According to LDA, ordered InSe0.75S0.25 (#156) (-1% [1-100] uniaxial strain) has a calculated E_gap of 0.2 eV.

At the PET-OMat-S (machine-learned potential) level, Br6 Sn1 Zn1 (#148) shows an incompressibility of 21 GPa.

When InSb (F-43m) is measured, the shear modulus is 22.1 GPa (isotropic average of measured elastic constants). When InSb (zincblende, F-43m) is measured, the Young's modulus is 61.9 GPa (isotropic polycrystal average). At the GGA-PBE level, wurtzite InSb (P63mc) shows a G_Hill of 19.29 GPa, an isotropic Young's modulus in the Voigt–Reuss–Hill (VRH) scheme of 49.47 GPa, a stiffness matrix element C11 of 65.59 GPa, a stiffness matrix element C12 of 26.93 GPa, a stiffness matrix element C13 of 19.59 GPa and a stiffness matrix element C33 of 76.86 GPa.

According to revPBE+D3(BJ), ordered ZnGe0.5Si0.5N2 (#7) (remark: doubtful: it includes the strain energy of another functional's geometry) has a heat of formation of -0.6 eV per atom.

At the RPBE level, AlB2-type ScB2 shows a lowest zone-center optical phonon frequency (negative if imaginary) of 395.9 cm^-1.

According to SevenNet-l3i5 (machine-learned potential), Co3 Fe5 Ni2 (#65) has a G_Hill of 74.97 GPa and an isotropic Young's modulus in the Voigt–Reuss–Hill (VRH) scheme of 203.2 GPa.

According to LDA, Cd1 Si1 Te2 (#187) has a cell volume per atom of 30 Å3/atom.

According to PBE0@PBE, PbGeO2 (Cm) (at 4 GPa) has a calculated E_gap of 2.6 eV.

According to rSCAN, Sr (#229) has a near-Fermi-level density of states (DOS, window half-width ≈ 0.2 eV) of 1.420 states/eV per atom.

At the r²SCAN level, MgCdSSe (P3m1) (-2.4% biaxial strain in the (10-10) plane, other dimensions held) shows a lowest zone-center optical phonon frequency (negative if imaginary) of 51.50 cm^-1, a mean high-frequency relative permittivity of 4.901 and an orientationally averaged refractive index in the long-wavelength limit of 2.214.

According to GGA-PBE, Cd1 O1 (#225) (-0.8% [110] uniaxial strain) has a lowest zone-center optical phonon frequency (negative if imaginary) of 224.6 cm^-1.

Experimentally, In0.5Al0.5P (alloy, F-43m) has a smallest direct gap of 2.69 eV (film, 5 K). At the GGA-PBE level, ordered In0.5Al0.5P (#156) (-2% (11-20) biaxial strain) shows a calculated E_gap of 1.2 eV.

At the rev-vdW-DF2 level, Ge2 Te5 Ti2 (#164) (+1% [11-20] uniaxial strain) shows a lattice parameter a of 3.810 angstrom, a c lattice constant of 18.47 angstrom, a ρ of 6.253 g/cm^3, an average nearest-neighbor distance of 2.821 angstrom, a shortest bond length from Ge to its first coordination sphere of 2.917 angstrom and a longest Ge–X distance (X = first-shell neighbor) of 3.259 angstrom.

According to GGA-PBEsol, Ba2 Mn2 O1 Sb2 (#194) (remark: not the ground state) has a near-Fermi-level density of states (DOS, window half-width ≈ 0.4 eV) of 0.418 states/eV per atom, a spin polarization near the Fermi level of -24.00 % and a maximum spin magnetic moment on a single atom of 3.495 μB.

At the PET-OMat-S (machine-learned potential) level, Co1 Ge1 Ni1 Si1 (#6) shows a heat of formation of -0.4 eV per atom.

At the r²SCAN level, Li1 Nb2 O5 (#63) (remark: doubtful: it includes the strain energy of another functional's geometry) shows a heat of formation of -2.6 eV per atom.